First-principles data

Task: estimate the GFN1-xTB (tight binding) result for TaWMo2S8 (P3m1) (remark: without LO-TO splitting).
Answer: highest zone-center phonon 441 cm⁻¹

Task: estimate the r2SCAN result for hexagonal mercury (P6/mmm).
Answer: lattice constant a 5.446 Å, lattice constant c 3.203 Å, density 12.14 g/cm³, mean distance to the nearest neighbour 3.164 Å, shortest distance from Hg to its first shell of neighbours 3.145 Å and longest distance from Hg to its first shell of neighbours 3.529 Å
Experimentally, Hg (solid, R-3m) has a density of 14.19 g/cm³ (frozen solid).

Q: What does PBEsol give for trigonal iron phosphate (-1% (11-20) biaxial strain) (remark: not the ground state)?
A: The volume is 14.0 Å³ per atom.
Experiment gives unstrained FePO4 (P3121) a volume of 13.66 Å³/atom (293 K, diffraction).

Task: estimate the PBEsol result for monoclinic Sn3Si3N8 (Pm) (+2.4% biaxial strain in (010), no Poisson relaxation).
Answer: electron effective mass 0.26 electron masses

Q: What does PET-OMAD-S (machine-learned potential) give for rhombohedral AlGaIn2S6 (R3) (R3 atomic arrangement with 88% mixed pairs)?
A: The shear modulus (Hill average) is 29.65 GPa, the Young's modulus (Hill average) is 79.68 GPa, the elastic constant C11 is 139.3 GPa, the elastic constant C12 is 75.30 GPa, the elastic constant C13 is 52.62 GPa and the elastic constant C33 is 129.1 GPa.

Task: estimate the PET-OMat-S (machine-learned potential) result for orthorhombic TiZrGe2Si2 (F222) (-0.75% (001) biaxial strain).
Answer: volume 16.3 Å³ per atom

Task: estimate the PBEsol result for monoclinic AlGaSc2O6 (Cm) (uniaxial [100] strain of -0.5%) (remark: doubtful).
Answer: hole mass (harmonic mean over directions) 3.663 m_e

Q: What does PBE+D3(BJ) give for monoclinic MoW3S4Se4 (Pm) (uniaxial [010] strain of +1.5%)?
A: The longest distance from Se to its first shell of neighbours is 2.545 Å and the mean transverse strain is -0.261 %.

Q: What does optB88-vdW give for monoclinic SnTiS2Se2 (P2/m)?
A: The volume is 23.3 Å³ per atom.

Q: What does PET-OMat-S (machine-learned potential) give for orthorhombic MoWN2 (Pmm2) (+3% (010) biaxial strain)?
A: The volume is 10.6 Å³ per atom.

Q: What does optB86b-vdW give for rock-salt chromium nitride (remark: not the ground state)?
A: The magnetic moment is 1.11 μB per atom.

Q: What does PBE give for trigonal Zn6S5Se (P3m1)?
A: The hole mass (harmonic mean over directions) is 0.419 m_e.